Calculations on TiZrS₄ in P6̄m2 with rev-vdW-DF2 yield a mean atomic volume of 20.7 Å3/atom.
With PBE+U, we obtain for Cs3Mn2NiO6 in P1 a mean atomic volume of 19.6 Å3/atom.
With rev-vdW-DF2, we obtain for MoW₃Te₈ in Pmm2 (+1.5% biaxial strain in the (010) plane) a mean atomic volume of 26.0 Å3/atom.
Calculations on PdSiAs in F4̄3m with LDA yield a mean atomic volume of 17.1 Å3/atom.
With PBEsol, we obtain for In₄Te₂SeS in I4̄m2 (+4.5% biaxial strain in the (001) plane) a mean atomic volume of 28.0 Å3/atom.
Calculations on NbW3CrN5 in P3m1 (-0.5% biaxial strain in the (0001) plane) with PBE yield a mean atomic volume of 10.0 Å3/atom.
Calculations on AuPt in R3̄m with PBEsol yield a mean atomic volume of 16.0 Å3/atom.
With PET-MAD-S 1.6 (machine-learned potential), we obtain for Al₃Ga₅N₈ in Cm (Cm order with 50% unlike pairs) a mean atomic volume of 11.0 Å3/atom.
With MEAM (force field), we obtain for Ni₂CoMn in Pmmm (-2.4% uniaxial strain along [100]) a mean atomic volume of 11.2 Å3/atom.
With Tersoff (force field), we obtain for open-framework Si (Si24) (-2.4% uniaxial strain along [010]) a mean atomic volume of 21.8 Å3/atom. As measured, unstrained Si (Fd-3m) has a volume of 20.02 Å³/atom (diffraction).
With PET-OMat-S+D3(BJ) (machine-learned potential), we obtain for Bi₂SnSb₂Te₇ in P3̄m1 (at 0.5 GPa) a mean atomic volume of 32.0 Å3/atom.
With PET-OMat-S (machine-learned potential), we obtain for CuPt-ordered GaInSb₂ (+1% biaxial strain in the (11-20) plane) a mean atomic volume of 33.8 Å3/atom.
With PBE+D3(BJ), we obtain for In2PBr in Pmn21 (+3% uniaxial strain along [100]) a mean atomic volume of 29.9 Å3/atom.
With PBEsol, we obtain for Hf2Ti2AlN3 in P-3m1 (at 16 GPa) a mean atomic volume of 11.5 Å3/atom.
With PET-OMAD-S (machine-learned potential), we obtain for Sn2Si3CGe4 in R3m a mean atomic volume of 21.4 Å3/atom.
Calculations on V₂TiHfN₄ in P2/m (+1% biaxial strain in the (001) plane) with GFN1-xTB (tight binding) (remark: doubtful: it relaxed to a cell whose proportions differ from the given one's by over 8%) yield a mean atomic volume of 8.7 Å3/atom.